Computed values

| formula | space group | functional | result | experimental value |
|---|---|---|---|---|
| BiScO3 | R3c | r2SCAN | mass per unit volume 7.271 g/cm^3; average distance from each atom to its closest neighbor 2.094 Å; unit cell dimension a 5.756 Å; c 14.42 Å; average distance from the Sc site to its 6 nearest neighbors 2.124 Å | - |
| rhombohedral Al2C3N6 | R-3c | HSE06 | mass per unit volume 2.460 g/cm^3; average distance from each atom to its closest neighbor 1.355 Å; unit cell dimension a 5.450 Å; c 27.40 Å; average distance from the Al site to its 6 nearest neighbors 2.012 Å | - |
| Ca2Zn4AlGa3 | C222 | PBEsol | mass per unit volume 5.206 g/cm^3; average distance from each atom to its closest neighbor 2.621 Å; unit cell dimension a 5.742 Å; b-axis lattice constant 11.17 Å; c 5.747 Å; average distance from Al to its 8 nearest neighbors 2.725 Å | - |
| rhombohedral Sr2LaTaO6 | R-3 | r2SCAN | mass per unit volume 6.438 g/cm^3; average distance from each atom to its closest neighbor 2.139 Å; unit cell dimension a 6.066 Å; c 14.36 Å; average distance from Sr to its 3 nearest neighbors 2.495 Å | - |
| ScRhCuSi | F-43m | r2SCAN | mass per unit volume 7.015 g/cm^3; average distance from each atom to its closest neighbor 2.640 Å; unit cell dimension a 6.098 Å; average distance from the Si site to its 8 nearest neighbors 2.640 Å | - |
| Sc3Ti3In2 | Amm2 | PBEsol | mass per unit volume 5.341 g/cm^3; average distance from each atom to its closest neighbor 2.944 Å; unit cell dimension a 4.896 Å; b-axis lattice constant 6.066 Å; c 10.64 Å; average distance from the Sc site to its 12 nearest neighbors 3.045 Å | - |
| ScRhCu4 | F-43m | r2SCAN | mass per unit volume 8.435 g/cm^3; average distance from each atom to its closest neighbor 2.542 Å; unit cell dimension a 6.816 Å; average distance from the Sc site to its 16 nearest neighbors 2.858 Å | - |
| trigonal HgBe2S2Te | P3m1 | r2SCAN | mass per unit volume 5.522 g/cm^3; average distance from each atom to its closest neighbor 2.268 Å; unit cell dimension a 3.576 Å; c 22.29 Å; average distance from the Be site to its 4 nearest neighbors 2.208 Å | - |
| trigonal In2CH2 | P-3m1 | r2SCAN | mass per unit volume 4.650 g/cm^3; average distance from each atom to its closest neighbor 1.849 Å; unit cell dimension a 3.526 Å; c 8.079 Å; average distance from the H site to its 7 nearest neighbors 3.060 Å | - |
| Ta7Al | Cmmm | PBEsol | mass per unit volume 15.47 g/cm^3; average distance from each atom to its closest neighbor 2.806 Å; unit cell dimension a 6.545 Å; b-axis lattice constant 9.205 Å; c 4.610 Å; average Ta-site bond length (first coordination sphere) 2.943 Å | - |
| NaBaLaBr6 | P3 | r2SCAN | mass per unit volume 4.655 g/cm^3; average distance from each atom to its closest neighbor 3.110 Å; unit cell dimension a 8.173 Å; c 4.801 Å; average distance from the Ba site to its 9 nearest neighbors 3.330 Å | - |
| hexagonal LaLuO3 (lanthanum lutetium oxide) | P63/mmc | HSE06 | mass per unit volume 7.441 g/cm^3; average distance from each atom to its closest neighbor 2.227 Å; unit cell dimension a 3.805 Å; c 12.88 Å; average distance from the Lu site to its 5 nearest neighbors 2.185 Å | - |
| tetragonal CuRhPt4Al6 | I4/mmm | r2SCAN | mass per unit volume 10.81 g/cm^3; average distance from each atom to its closest neighbor 2.548 Å; unit cell dimension a 4.080 Å; c 20.46 Å; average distance from the Cu site to its 8 nearest neighbors 2.588 Å | - |
| tetragonal LaCuOSe (lanthanum copper oxyselenide) | P4/nmm | HSE06 | mass per unit volume 6.766 g/cm^3; average distance from each atom to its closest neighbor 2.447 Å; unit cell dimension a 4.059 Å; c 8.863 Å; average distance from the Se site to its 4 nearest neighbors 2.524 Å | a = 4.067, c = 8.797 Å (powder, X-ray diffraction) |
| tetragonal Ba2ZnO2ClBr | I4mm | r2SCAN | mass per unit volume 5.386 g/cm^3; average distance from each atom to its closest neighbor 2.546 Å; unit cell dimension a 4.222 Å; c 16.86 Å; average distance from the Ba site to its 4 nearest neighbors 2.748 Å | - |
| monoclinic Li2LaLuTe4 | P2/m | r2SCAN | mass per unit volume 5.796 g/cm^3; average distance from each atom to its closest neighbor 3.062 Å; unit cell dimension a 7.527 Å; b-axis lattice constant 4.418 Å; c 7.671 Å; β (conventional cell) 109.7 ° | - |
| Nb3Rh | Fm-3m | r2SCAN | mass per unit volume 9.478 g/cm^3; average distance from each atom to its closest neighbor 2.790 Å; unit cell dimension a 6.443 Å; average distance from the Rh site to its 8 nearest neighbors 2.790 Å | - |
| rhombohedral Al5As2Sb3 | R3m | r2SCAN | mass per unit volume 4.033 g/cm^3; average distance from each atom to its closest neighbor 2.546 Å; unit cell dimension a 4.227 Å; c 51.88 Å; average distance from the Al site to its 4 nearest neighbors 2.592 Å | - |
| BeCd2HgSe4 | Pmm2 | r2SCAN | mass per unit volume 6.088 g/cm^3; average distance from each atom to its closest neighbor 2.453 Å; unit cell dimension a 4.117 Å; b-axis lattice constant 8.329 Å; c 5.969 Å; average distance from the Be site to its 4 nearest neighbors 2.303 Å | - |
| Ta2VCo2Mo | C2/m | r2SCAN | mass per unit volume 12.30 g/cm^3; average distance from each atom to its closest neighbor 2.567 Å; unit cell dimension a 8.437 Å; b-axis lattice constant 4.996 Å; c 4.834 Å; β (conventional cell) 123.9 ° | - |
| Li4PoTe | P4/mmm | r2SCAN | mass per unit volume 4.191 g/cm^3; average distance from each atom to its closest neighbor 2.847 Å; average distance from Po to its 8 nearest neighbors 2.884 Å; average distance from Te to its 8 nearest neighbors 2.840 Å | - |
| Cs3RbBr8 | Cm | HSE06 | mass per unit volume 3.307 g/cm^3; average distance from each atom to its closest neighbor 2.979 Å; unit cell dimension a 20.02 Å; b-axis lattice constant 6.785 Å; c 9.280 Å; β (conventional cell) 116.5 ° | - |
| Cd3Hg2S5 | R3m | r2SCAN | mass per unit volume 5.819 g/cm^3; average distance from each atom to its closest neighbor 2.551 Å; unit cell dimension a 4.172 Å; c 51.03 Å; average distance from the Hg site to its 4 nearest neighbors 2.563 Å | - |
| rhombohedral ScInSb2Te6 | R3m | r2SCAN+rVV10 | mass per unit volume 6.095 g/cm^3; average distance from each atom to its closest neighbor 2.959 Å; unit cell dimension a 4.232 Å; c 61.61 Å; average distance from the In site to its 6 nearest neighbors 3.027 Å | - |
| monoclinic Cu3AuAg | C2/c | r2SCAN | mass per unit volume 11.79 g/cm^3; average distance from each atom to its closest neighbor 2.644 Å; unit cell dimension a 4.638 Å; b-axis lattice constant 13.66 Å; c 4.664 Å; β (conventional cell) 109.2 ° | - |
| K4Cu4SeS3 | Imm2 | HSE06 | mass per unit volume 3.575 g/cm^3; average distance from each atom to its closest neighbor 2.651 Å; unit cell dimension a 4.053 Å; b-axis lattice constant 19.11 Å; c 7.027 Å; average distance from Se to its 3 nearest neighbors 2.408 Å | - |
| cubic Mg2LuAg | F-43m | PBEsol | mass per unit volume 6.611 g/cm^3; average distance from each atom to its closest neighbor 3.001 Å; unit cell dimension a 6.931 Å; average distance from the Lu site to its 8 nearest neighbors 3.001 Å | - |
| Cu2ZnPbSe4 | I-4 | r2SCAN | mass per unit volume 6.210 g/cm^3; average distance from each atom to its closest neighbor 2.452 Å; unit cell dimension a 5.758 Å; c 11.54 Å; average distance from the Pb site to its 4 nearest neighbors 2.726 Å | - |
| cubic MnV4W | F-43m | r2SCAN | mass per unit volume 8.812 g/cm^3; average distance from each atom to its closest neighbor 2.585 Å; unit cell dimension a 6.935 Å; average distance from the Mn site to its 16 nearest neighbors 2.908 Å | - |
| trigonal PdCu2 | P-3m1 | r2SCAN | mass per unit volume 10.11 g/cm^3; average distance from each atom to its closest neighbor 2.544 Å; unit cell dimension a 2.662 Å; c 6.254 Å; average distance from the Cu site to its 12 nearest neighbors 2.614 Å | - |
| monoclinic InGa2AlSb2As2 | Cm | r2SCAN | mass per unit volume 5.146 g/cm^3; average distance from each atom to its closest neighbor 2.533 Å; unit cell dimension a 14.03 Å; b-axis lattice constant 4.262 Å; c 7.388 Å; β (conventional cell) 99.78 ° | - |
| monoclinic CsVTe2 | C2/c | r2SCAN | mass per unit volume 4.393 g/cm^3; average distance from each atom to its closest neighbor 2.949 Å; unit cell dimension a 8.251 Å; b-axis lattice constant 13.69 Å; c 6.400 Å; β (conventional cell) 113.3 ° | - |